Calculated properties

Calculations on rhombohedral Mg2STe4Zn3 (R3m) with MS-B86bl yield an average electron effective mass of 0.14 m₀. With GGA-PBEsol, we obtain for cubic CuGaY2 (Fm-3m) an elastic tensor component C44 of 43.13 GPa, a ħω_p (directional average) of 2.473 eV, an orientationally averaged ρλ figure of merit of 20.75 10⁻¹⁶ Ω m², a polycrystalline Poisson's ratio ν (Hill average) of 0.291, a v_L (polycrystal) of 4.510 km/s and a S-wave velocity of the polycrystalline material of 2.448 km/s. With SCAN, we obtain for cubic Ag4AlSc (F-43m) (remark: doubtful: it includes the strain energy of another functional's geometry) a ΔH_f of -0.1 eV/atom. With rev-vdW-DF2, we obtain for RbLiHgSe2 (I-4m2) a calculated minimum direct band gap of 0.597 eV. With GGA-PBEsol, we obtain for orthorhombic CN3Ti4 (Cmmm) a DOS near E_F (about ±0.2 eV) of 0.354 states/eV per atom, a G_H of 208.4 GPa, a VRH-averaged elastic modulus E of 505.4 GPa, a polycrystalline Poisson's ratio ν (Hill average) of 0.213, a v_L (polycrystal) of 10.28 km/s and a S-wave velocity of the polycrystalline material of 6.212 km/s. With r²SCAN, we obtain for trigonal Ag2Sn3 (P-3m1) (using the Ag2In3 cell parameters) a calculated bandgap of 0.0 eV. Measurements on unstrained Fe3Ga (Fm-3m) find an ordered moment of 1.7 μB (for Fe). With LDA (VWN), we obtain for orthorhombic Fe3Ga (Immm) (uniaxial strain ∥ [010]: +2%) a DOS near E_F (about ±0.2 eV) of 0.804 states/eV per atom, an average electron speed at the Fermi level of 2.909 10⁵ m/s, a spin polarization near E_F of -26.13 % and a largest on-site spin moment of 2.281 Bohr magnetons. With r²SCAN, we obtain for rhombohedral ordered Cd0.75Zn0.25Te (R3m) a V/N of 34 Å³/atom. Experimentally, InN (F-43m) has a highest zone-centre phonon of 457 cm⁻¹ (film, Raman scattering). Calculations on rhombohedral InN (R3m) with GGA-PBEsol (remark: without LO-TO splitting) yield a highest Γ-point phonon frequency of 573 cm^-1. With SevenNet-l3i5 (machine-learned potential), we obtain for trigonal C2Ga2Mo3V (P3m1) (remark: without LO-TO splitting) a highest Γ-point phonon frequency of 555 cm^-1. Calculations on δ-AuSn (uniaxial strain ∥ [1-100]: +1%) with HISS (remark: doubtful: the k-mesh, or the interpolation on it, may be too coarse; without LO-TO splitting) yield a highest Γ-point phonon frequency of 159 cm^-1. Calculations on B4AlSb3As2 (Imm2) with r²SCAN yield a theoretical density of 5.374 g cm⁻³, a mean distance to the closest neighbouring atom of 2.203 Å, a lattice parameter a of 3.661 Å, a lattice parameter b of 19.00 Å, a unit-cell parameter c of 5.201 Å and an average distance from the B site to its 4 nearest neighbors of 2.220 Å. Calculations on MgPbSn2Te4 (P2/m) with r²SCAN (remark: without LO-TO splitting) yield a highest Γ-point phonon frequency of 162 cm^-1. When PtCd0.5Zn0.5 (P4/mmm) is measured, the volume is 15.22 Å³/atom (diffraction). Calculations on orthorhombic ordered PtCd0.5Zn0.5 (Pmmm) with PET-OMAD-S (machine-learned potential) yield a V/N of 15 Å³/atom. With GGA-PBEsol, we obtain for hexagonal At3CaRb (P6_3/mmc) (using the CsCaAt3 cell parameters) (remark: without LO-TO splitting) a highest Γ-point phonon frequency of 227 cm^-1. With GGA-PBEsol, we obtain for orthorhombic AuBrCl3K2 (Amm2) a S-wave velocity of the polycrystalline material of 1.412 km/s and an elastic Debye temperature θ_D of 150.8 K.